First-principles data

Ge₂ON₂ (Cmc2₁); r2SCAN+rVV10; average volume per atom 14 Å³/atom; vs expt.: volume = 13.68 Å³/atom (diffraction)
BaTiO3 (P63/mmc); r2SCAN; average volume per atom 14 Å³/atom; vs expt.: BaTiO3 (R3m): volume = 12.83 Å³/atom (diffraction)
monoclinic sodium yttrium chloride; r2SCAN; average volume per atom 25 Å³/atom; vs expt.: volume = 25.23 Å³/atom (293 K, diffraction)
Ru₃ULa₂ (P6₃/mmc); PBEsol; average volume per atom 20 Å³/atom
Bi₃O₂S₂Cl (I4mm); r2SCAN+rVV10; average volume per atom 21 Å³/atom
antiperovskite CuNi₃N; r2SCAN; average volume per atom 10 Å³/atom
RhVSi (Pnma), NSP calculation; r2SCAN; average volume per atom 13 Å³/atom
PbHg₂Ra₂ (Immm); r2SCAN+rVV10; average volume per atom 36 Å³/atom